AsNbO4 (Cmcm) was studied in WC (remark: doubtful), where its CBM effective mass equals 0.54 mₑ.

Within PET-OMat-S (machine-learned potential), Ag6NBr3 (Fm-3m) (remark: without LO-TO splitting) is found to have a highest-frequency Γ mode without LO–TO splitting of 440 cm⁻¹.

Nb2WMoS8 (P-6m2) was studied in rev-vdW-DF2, where its formation energy from the elements equals -1.09 eV/atom.

fluorite HfO2 was studied in SevenNet-l3i5 (machine-learned potential), where its structural energy difference relative to the Pca21 form equals 57.85 meV/atom.

CoNi3Si8 (Pm-3m) ((111) plane strained biaxially by -1%) was studied in GFN1-xTB (tight binding), where its volume per atom equals 14.4 Å³/atom.

Within revTPSS, Sn2PbSi (R3m) is found to have a N(E) within ~0.2 eV of EF of 0.152 states/eV per atom and a mean magnitude of the group velocity on the Fermi surface of 6.118 10⁵ m/s.

Within GGA-PBE, TiNb (R-3m) (external pressure of 10 GPa) is found to have an a of 2.884 angstrom, a unit cell dimension c of 14.03 angstrom, a mass density of 6.938 g/cm³, a mean distance to the closest neighbouring atom of 2.871 angstrom, a shortest Ti nearest-neighbour distance of 2.871 angstrom and a maximum first-shell Ti–neighbour separation r_max of 2.884 angstrom.

Mn3Al (I4/mmm) (using the Mn3Ga cell parameters) was studied in GGA-PBEsol, where its calculated VBM–CBM gap equals 0.00 eV.

TlInCr4O9 (C2/m) was studied in PBE+U, where its largest local magnetic moment (spin contribution) equals 2.920 Bohr magnetons.

Within DFT-LDA, HfCo4Al8 (I4/mmm) (+4.5% biaxial strain in the (110) plane, other dimensions held) is found to have a N(E) within ~0.4 eV of EF of 0.673 states/eV per atom.

Experiment gives AlAs (F-43m) a volume of 22.67 Å³/atom (diffraction). zinc-blende AlAs (F-43m) was studied in GFN1-xTB (tight binding), where its volume per atom equals 21.7 Å³/atom.

In experiments on unstrained BN (hexagonal, P63/mmc), the band gap is 6.4 eV (approximate). hexagonal BN ((0001) plane strained biaxially by -1.5%) was studied in DFT-LDA, where its calculated VBM–CBM gap equals 3.52 eV.